Calculated properties

HISS predicts that Ca3RhSn3 in C2/m has a calculated bandgap of 0.0 eV.
DFT-r2SCAN predicts that PtCo2RuAl4 in I4/mmm has a calculated bandgap of 0.0 eV.
DFT-HSE06 predicts that the RuTi3 (010) surface in Cmcm, no. 63 (4.4 Å film) has a calculated bandgap of 0.0 eV.
DFT-HSE06 predicts that Al3AsGa3P5 in P1, no. 1 has a calculated bandgap of 2.2 eV.
DFT-PBEsol predicts that the Ag2KRbTe2 (11-20) surface in P-3m1, no. 164 (7.1 Å film) has a calculated bandgap of 1.5 eV.
r2SCAN+D3(BJ)-ATM gives the Al6RhZn2 (10-10) surface in P-62m, no. 189 (18.4 Å film) a calculated bandgap of 0.0 eV.
GW (G0W0 from r2SCAN) predicts that the NaRhS2 (11-20) surface in P-3m1, no. 164 (9.0 Å film) has a calculated bandgap of 1.3 eV.
AM05 gives the BGaN2 (11-20) surface in P3m1, no. 156 (4.3 Å film) a calculated bandgap of 1.5 eV.
DFT-HSE06 gives Br4Fr3K in Cmmm, no. 65 a calculated bandgap of 4.9 eV.
r2SCAN+SOC predicts that the Mo3NbTi2 (010) surface in Amm2, no. 38 (4.4 Å film) has a calculated bandgap of 0.0 eV.
HLE16 predicts that CsPb2Cl5 in Immm has a calculated bandgap of 4.6 eV. When CsPb2Cl5 (I4/mcm) is measured, the optical gap is 4.46 eV (powder, diffuse reflectance onset).
DFT-PBEsol gives a thin (11-20)-oriented layer of FrLuSe2 (about 8 Å thick (on the ordered crystal's own axes)) a calculated bandgap of 1.9 eV.